DFT results

Q: What does SCAN+rVV10 give for Al6GaP4As3 [R3m] (+1.6% biaxial strain in the (0001) plane, other dimensions held)?
A: The calculated energy band gap is 1.44 eV.

Task: estimate the BEEF-vdW result for SnBi2PbO6 [R3, #146].
Answer: calculated energy band gap 2.12 eV

Task: estimate the DFT-PBEsol result for MgHg2Be2Te5 [R3m, #160] (at 3 GPa).
Answer: calculated energy band gap 0.69 eV

Q: What does DFT (LDA) give for Sc2Pb [P4/nmm]?
A: The calculated energy band gap is 0.00 eV.

Q: What does rev-vdW-DF2 give for Li4UO5 [I4/m, #87] (+0.75% biaxial strain in the (001) plane)?
A: The calculated energy band gap is 2.08 eV.

Q: What does GW (G₀W₀@r²SCAN) give for Ag2SnCl6 [R-3, #148]?
A: The calculated energy band gap is 4.03 eV.

Task: estimate the AM05 result for LaPt3B [P4mm, #99].
Answer: calculated energy band gap 0.00 eV

Task: estimate the DFT (r2SCAN) result for Ti4W5 [I4/mmm].
Answer: calculated energy band gap 0.00 eV

Q: What does HSE12 give for W2Ru5Ni [Amm2, #38]?
A: The calculated energy band gap is 0.00 eV.

Q: What does hybrid DFT (HSE06) give for Sc3InAl2N6 [Amm2, #38] (on the lattice of Sc3InGa2N6)?
A: The calculated energy band gap is 1.87 eV.

Q: What does hybrid DFT (HSE06) give for RbScS2 [P63/mmc]?
A: The calculated energy band gap is 2.83 eV.

Q: What does r²SCAN+rVV10 give for Sb2Se2Te [R3m, #160]?
A: The calculated energy band gap is 0.53 eV.

Task: estimate the rev-vdW-DF2 result for Mn2CSb [P63/mmc].
Answer: calculated energy band gap 0.00 eV

Q: What does HSE06+D3(BJ) give for ZrSeHBr [R3m]?
A: The calculated energy band gap is 2.48 eV.

Q: What does hybrid DFT (HSE06) give for Sr2Ca2MgCdP4 [Cm, #8] (+2% uniaxial strain along [100])?
A: The calculated energy band gap is 1.83 eV.

Task: estimate the r²SCAN+rVV10 result for IrPt2PdSi4 [Pm, #6].
Answer: calculated energy band gap 0.00 eV

Q: What does hybrid DFT (HSE06) give for ScAl4N5 [Immm] (-1.2% biaxial strain in the (001) plane)?
A: The calculated energy band gap is 2.94 eV.
As measured, Sc0.20Al0.80N (wurtzite, P63mc) has a band gap of 5.4 eV (film, optical absorption).

Q: What does PBEsol+SOC give for HfPtMn [I4mm, #107]?
A: The calculated energy band gap is 0.00 eV.

Task: estimate the vdW-DF result for Al2CoCu2 [I4/mmm].
Answer: calculated energy band gap 0.00 eV

Q: What does r²SCAN-L give for cinnabar-type mercury oxide (+1.5% biaxial strain in the (10-10) plane)?
A: The calculated energy band gap is 1.58 eV.
As measured, unstrained HgO (Pnma) has a band gap of 2.2 eV.

Q: What does GW (G₀W₀@PBEsol) give for Th3P4-type hafnium(IV) nitride (+3% biaxial strain in the (110) plane)?
A: The calculated energy band gap is 1.64 eV.
In the lab, unstrained Hf3N4 (cubic (c-Hf3N4), I-43d) shows a band gap of 1.8 eV.

Q: What does r²SCANh+SOC give for cubic antiperovskite Ba3SnO (-1.5% biaxial strain in the (001) plane)?
A: The calculated energy band gap is 0.51 eV.

Q: What does DD-r²SCANH give for Cs3SbO4 [Imm2]?
A: The calculated energy band gap is 6.21 eV.

Task: estimate the DFT-PBEsol result for PdAg3Au3In5 [P3m1, #156] (on the lattice of PdNi3Au3In5).
Answer: calculated energy band gap 0.00 eV